[GGA-PBEsol] Ca2In2Bi3, (001) film, about 10 Å thick ({0001} on the underlying hexagonal axes), with Ga for the outermost In: electronic density of states near the Fermi level (within about 0.2 eV) = 0.511 states/eV per atom
[GGA-PBEsol] SnLiRbCl6(11-20) in P312, no. 149, 9.7 Å film: surface energy γ = 0.24 J/m^2
[PET-OMat-S (machine-learned potential)] PtRhSi in F-43m, no. 216, Zn_{Pt}, 1 in 8: substitutional energy = 1.13 eV
[mTASK] Al3PAs2 in C2, no. 5, V_{P}^0, 48-atom cell (remark: doubtful: the moment doesn't fit the electron count, so bands are partly filled on this k-mesh): net spin magnetisation per cell = 1.255 μB, largest local magnetic moment (spin contribution) = 0.065 μB
[HSE12s] CoPtGe(11-20) in P3m1, no. 156, 4.0 Å film (remark: doubtful): work function Φ = 4.65 eV
[r²SCAN] SnCu2MgSe4(010) in Pmn2_1, no. 31, 14.0 Å film: mean distance to the closest neighbouring atom = 2.430 Å, separation of the film's two opposite outermost atomic planes = 11.94 Å, minimum distance between any two atoms = 2.341 Å
[HISS] Mg3Ca4 in R-3, no. 148, Ca_{i}^0, 28-atom cell: electronic density of states near the Fermi level (within about 0.4 eV) = 0.655 states/eV per atom
[r²SCAN] InCaAs(110) in P4/nmm, no. 129, 11.7 Å film: computed bandgap energy = 0.00 eV
[r²SCAN] InScN2 in Pmc21, neutral In vacancy, 32-atom cell: net spin magnetisation per cell = 3.001 μB, largest local magnetic moment (spin contribution) = 0.515 μB
[vdW-DF3-opt1] BaMo3Se3 in P63/m, (0001) surface, 11.2 Å film: electronic density of states near the Fermi level (within about 0.2 eV) = 0.647 states/eV per atom
[PET-OMAD-S (machine-learned potential)] LaScP in I4/mmm, Y substituting for Sc, 1 in 10: substitutional energy = 0.36 eV
[mBEEF] W3Ti(110) in Fm-3m, no. 225, 11.1 Å film: electronic density of states near the Fermi level (within about 0.2 eV) = 0.851 states/eV per atom
[GGA-PBEsol] Al8Fe4Sc in I4/mmm, no. 139: unit-cell parameter a = 8.519 Å, length of lattice vector c = 4.950 Å; vs observed: a = 8.623, c = 5.008 Å (8 K)
[HSE] CoW(10-10) in R-3m, no. 166, 4.6 Å film: net spin moment = 0.73 μ_B/atom
[r2SCAN+SOC] PdIr4Nb5(101) in P4/mmm, no. 123, 8.4 Å film: electronic density of states near the Fermi level (within about 0.2 eV) = 0.796 states/eV per atom
[r²SCAN] Ti3Bi in C2, neutral Ti vacancy (11-fold site), 32-atom cell: electronic density of states near the Fermi level (within about 0.4 eV) = 1.040 states/eV per atom